Within LDA+U, GdNSc2Zn in P4/mmm (at 10 GPa) is found to have a total magnetic moment per atom of 1.48 μB/atom.

Within HSE06 hybrid DFT, Fr4HgP2 in R-3m is found to have a me* of 0.24 m0.

CHf4NSi2 in P-3m1 was studied in r2SCAN meta-GGA, where its calculated bandgap energy equals 0.00 eV.

Within MACE-MPA-0 (machine-learned potential), Al3FePd2 in P4/mmm is found to have a single-crystal elastic constant C44 of 94.64 GPa, a polycrystalline Poisson's ratio ν (Hill average) of 0.314, a longitudinal wave velocity of the polycrystalline aggregate of 6.036 km/s, a transverse elastic wave velocity in the polycrystal of 3.146 km/s and a θD from elastic constants of 441.4 K.

AgZnVO4 in I-4 was studied in r2SCAN meta-GGA, where its volume per atom equals 15.3 A^3/atom.

Within r²SCAN+D3(BJ), S3SeW2 in R3m (ordered, space group R3m, 15% unlike pairs) is found to have a volume per atom of 18.6 A^3/atom.

Within PET-OMAD-S (machine-learned potential), LaGe4C4 in P-6m2 is found to have a frequency of the lowest Γ-point optical mode (negative values denote imaginary frequencies) of -240.0 1/cm.

Within r2SCAN meta-GGA, Ga3La2PdRh2 in Amm2 is found to have a volume per atom of 20.5 A^3/atom.

Gd2O6W in I-42m was studied in GGA-PBEsol, where its me* equals 2.14 m0.

Within HSE06 hybrid DFT, PbZnSSe in P63mc is found to have a crystallographic density Dx of 5.556 g/cm3, an average distance from each atom to its closest neighbor of 2.528 Å, a cell parameter a of 4.088 Å, a c of 15.84 Å and an avg. NN distance at the Pb site (4 neighbors) of 2.893 Å.

Al2SSeTe in Cm was studied in SevenNet-l3i5 (machine-learned potential) (remark: without LO-TO splitting), where its top zone-centre optical mode equals 390 1/cm.

Within GGA-PBEsol, LaLu2NbO7 in Cmcm (remark: doubtful) is found to have a me* of 2.04 m0.

lanthanum zirconate in C2/m (+3% (001) biaxial strain) was studied in GGA-PBEsol (remark: doubtful), where its mh* (harmonic average over directions) equals 1.791 m0.

Ba2CaLi4P4Sr in C2/m ([100] axis strained uniaxially by +0.75%) was studied in HSE06 hybrid DFT, where its calculated smallest direct gap equals 1.684 eV, its strain energy Es equals 0.218 meV per atom and its tension-positive uniaxial stress equals 0.463 GPa.

CaF4Mg in Cmcm was studied in GGA-PBEsol, where its calculated smallest direct gap equals 5.861 eV.

Y3Sc2SiTe5 in C2/m (+1.6% biaxial strain in the (010) plane, other dimensions held) was studied in DFT-LDA, where its electronic DOS in a window of about ±0.4 eV centered on the Fermi energy equals 0.335 states/eV per atom.

Within PET-OMAD-S (machine-learned potential), Ag2Cu3PdSn6 in P3m1 ([0001] axis strained uniaxially by +2%) is found to have a strain energy Es of 2.306 meV per atom and a tension-positive uniaxial stress of 1.804 GPa.

Within PET-OMat-S (machine-learned potential), CuFeCl3Br in P1 is found to have a bulk modulus of 6 GPa.

C2H7N3Se2 in P-1 was studied in DD-r²SCANH, where its calculated bandgap energy equals 2.39 eV.

Within r²SCANh, C4H5BrN2O in P-1 (under biaxial strain of -3% in the (001) plane, other dimensions fixed) is found to have a calculated bandgap energy of 4.87 eV.

Within LAK, Ta7Ti in P4/mmm is found to have an electronic DOS in a window of about ±0.2 eV centered on the Fermi energy of 1.365 states/eV per atom.

As measured, C4H6N2S2Sn (Pmmn) at ambient pressure has a volume of 13.92 Å³/atom (174 K, diffraction). C4H6N2S2Sn in Pmmn (at 4 GPa) was studied in r²SCAN+rVV10+SOC, where its volume per atom equals 11.4 A^3/atom.

orthorhombic cadmium titanate in Pnma was studied in GGA-PBEsol, where its photon energy at which the absorption coefficient reaches 10 μm⁻¹ equals 2.570 eV, its reflectivity R(λ = 589 nm) equals 26.73 %, its refractive index n (λ = 589 nm) equals 3.141, its Im(ñ) at 589 nm equals 0.000, its refractive index n (λ = 193 nm) equals 1.999 and its Im(ñ) at 193 nm equals 1.201.

Within r²SCAN+D3(BJ), CH6F6N3Sb in R-3m is found to have a formation energy of -1.35 eV/atom.